DFT-PBE predicts that a neutral B interstitial in MgIn5 (space group P-62m) (36-atom cell) has a largest shift of a host atom of 0.120 Å. DFT-PBEsol predicts that the neutral point defect Ge(Si) (site 2 of 4) in SnSi4C3Ge2 (space group Cm) (30-atom cell) has a density of states within about 0.4 eV of the Fermi level of 0.135 states/eV per atom. PET-OMAD-S (machine-learned potential) predicts that ScAl4InN6 (space group Cm) has a formation energy of -1.11 eV/atom. DFT-PBE gives the (010) surface of Ta2O5 (space group Cmmm) (6.5 Å film) an ionization potential of 5.54 eV. DFT-r2SCAN gives ZnGe2O5 (space group Cmcm) (remark: doubtful) a hole mass (harmonic mean over directions) of 1.294 m_e. SevenNet-0 (machine-learned potential) predicts that FeCo4 (space group C2/m) (remark: without LO-TO splitting) has a highest zone-center phonon of 244 cm-1. DFT-PBE gives a sheet of Bi4TeS5 an ionization potential of 6.30 eV. r2SCAN+D3(BJ)-ATM gives TiAl2 (space group Cmmm) a density of states within about 0.2 eV of the Fermi level of 0.390 states/eV per atom. DFT-PBEsol predicts that a (100)-oriented film of Ta3B2 (about 9 Å thick, with Mo for the outermost Ta) has a computed band gap of 0.00 eV. DFT-PBE gives the (100) surface of HfCoNiSi2 (space group I-4m2) (3.7 Å film) a work function of 4.41 eV. DFT-PBEsol predicts that the (010) surface of BaSeS (space group Cc) (9.6 Å film) has a surface energy of 0.56 J/m2. B3LYP predicts that the point defect N(O) in rhombohedral NaNbO3 (space group R3c) (16.7% N) has a computed widest gap near the Fermi level of 1.016 eV, a computed gap between filled and empty levels of 0.000 eV, a net spin moment of the cell of 1 μB and a largest spin moment on one atom of 0.596 μB. In the lab, undoped NaNbO3 (Pbcm) shows a band gap of 3.4 eV (approximate typical value). revTPSS gives the (11-20) surface of Pb2SnSe3 (space group P-3m1) (4.3 Å film) a computed smallest direct gap of 1.545 eV. Measurements on Pb2SnSe3 (alloy, Fm-3m) find a band gap of 0.1 eV (film, doped, 2 K, infrared Landau-level magneto-spectroscopy). PET-OMAD-S (machine-learned potential) gives a neutral Ag-on-Na antisite in NaLiAg6 (space group C2/m) (32-atom cell, from the pure elements) a formation energy of -0.20 eV. DFT-PBEsol gives the (010) surface of Sb2Te3 (space group Immm) (6.2 Å film) a work function of 4.10 eV. As measured, Sb2Te3 (R-3m) has a work function of 4.45 eV. DFT-PBEsol predicts that O substituting for H in epsilon-TiH2 (space group I4/mmm) (12.5% O) has a density of states within about 0.4 eV of the Fermi level of 0.338 states/eV per atom. MACE-MPA-0+D3(BJ) (machine-learned potential) gives an atomically thin sheet of 1T-HfS2 (3 layers) a cleavage energy of 0.37 J/m2. DFT-PBE gives L10 ZnPd a lattice constant a of 2.912 Å and a lattice constant c of 3.409 Å. Experimentally, it has a = 2.899, c = 3.346 Å (diffraction). DFT-PBE predicts that the (11-20) surface of TiW2 (space group P-3m1) (4.4 Å film) (remark: doubtful: it includes the strain energy of another functional's geometry) has a surface energy of 2.74 J/m2. PET-OMat-S (machine-learned potential) predicts that the (010) surface of ordered Zr0.5Ti0.5Si2 (space group Amm2) (3.6 Å film) has a surface energy of 1.87 J/m2. DFT-PBEsol gives Na4CaCS (space group P-6m2) a density of states within about 0.4 eV of the Fermi level of 0.141 states/eV per atom. revPBE predicts that the point defect Ta(Nb) in HfZrNbN3 (space group Imm2) (20% Ta) has a density of states within about 0.4 eV of the Fermi level of 0.329 states/eV per atom. DFT-PBE gives the (001) surface of Y2CdZrO6 (space group P2_1/c) (11.5 Å film) a computed band gap of 2.05 eV. PBE+D3(BJ) predicts that the neutral point defect V(S) (site 1 of 4) in ordered Hf0.75Zr0.25S2 (space group P-3m1) (36-atom cell) has a mean outward shift of the defect site's first shell of neighbours of 0.320 Å and a largest shift of a host atom of 0.338 Å.